Computed values

Re₂MnB (space group Cmcm, No. 63)
functional: DFT-PBEsol
net moment: 0.00 μB/atom

BiCuInSe₄ (space group P3m1, No. 156)
functional: r2SCAN+rVV10
volume: 24.9 Å³/atom

Co₃(BO₃)₂ (space group Pnnm, No. 58)
functional: r2SCAN+U
volume: 9.5 Å³/atom
measured: volume = 9.49 Å³/atom (diffraction)

Zr4C3 (space group C2/c)
functional: DFT (r2SCAN)
energy of formation: -0.94 eV/atom

Mg₃SbN (space group P6₃/mmc, No. 194)
functional: DFT (r2SCAN)
shear modulus: 58 GPa
Young's modulus: 141 GPa

Cu4(SO4)Se (space group P4/nbm)
functional: r2SCAN+rVV10
net moment: 0.00 μB/atom

Sr3IrO5 (space group C2/c)
functional: DFT (r2SCAN)
remark: the magnetic order is undecided
net moment: 0.04 μB/atom

AgPtSe₂ (space group P-1, No. 2)
functional: r2SCAN+rVV10
net moment: 0.00 μB/atom

Hf₄Fe₄Ge₃Si₄ (space group I4/mmm, No. 139), (100) surface
functional: DFT (r2SCAN)
surface energy: 1.88 J/m2

Cu₂MnHfS₄ (space group P2₁/c, No. 14)
functional: r2SCAN+rVV10
calculated least direct gap: 1.38 eV

Bi₃GaSe₆ (space group P3m1, No. 156)
functional: r2SCAN+rVV10
energy of formation: -0.46 eV/atom

TiMnFeAl (space group F-43m, No. 216)
functional: DFT (r2SCAN)
largest atomic moment: 2.31 μB
magnetisation: 0.46 T

Sn2SiO6 (space group P4222)
functional: r2SCAN+rVV10
energy of formation: -2.09 eV/atom

CrRuP (space group Pnma, No. 62)
functional: DFT (r2SCAN)
gain of a spin spiral over the lowest collinear order: 0.0 meV per magnetic atom
share of a twist's cost that competing couplings take away: 10 %
angle from collinear of the spiral's nearest spins that turn: 0.00 °
twist of the spin spiral: 0 ° per nm

GeW₂O₇ (space group P2₁/c, No. 14)
functional: r2SCAN+U+rVV10
volume: 10.8 Å³/atom

Sc₄TiN₅ (space group I4/mmm, No. 139)
functional: DFT (r2SCAN)
shear modulus: 178 GPa
Young's modulus: 422 GPa

Ag3ScGeO5 (space group Cm)
functional: DFT (r2SCAN)
density: 6.64 g/cm³
energy above competing phases: 31 meV/atom
cohesive energy: 4.64 eV/atom

LaAlSiS5 (space group C2/c)
functional: r2SCAN+rVV10
energy of formation: -1.47 eV/atom

CdZnSnSb₂Te (space group P3m1, No. 156)
functional: r2SCAN+rVV10
energy of formation: -0.15 eV/atom

InOF (space group P2₁/m, No. 11)
functional: r2SCAN+rVV10
energy of formation: -2.31 eV/atom

Ba₃Zn₃N₄ (space group P4/mmm, No. 123)
functional: DFT (r2SCAN)
energy of formation: -0.44 eV/atom

Ca₄MgPdSi₂ (space group I4/mcm, No. 140), (321) surface
functional: DFT-PBEsol
work function: 3.23 eV

K₂Si₂O₅·3H₂O (space group P1, No. 1), nonmagnetic calculation
functional: r2SCAN+rVV10
density: 2.19 g/cm³
cohesive energy: 4.59 eV/atom

Mn₅SiO₁₂ (space group C2/m, No. 12), (10-1) surface
functional: r2SCAN+U
ionization energy: 7.42 eV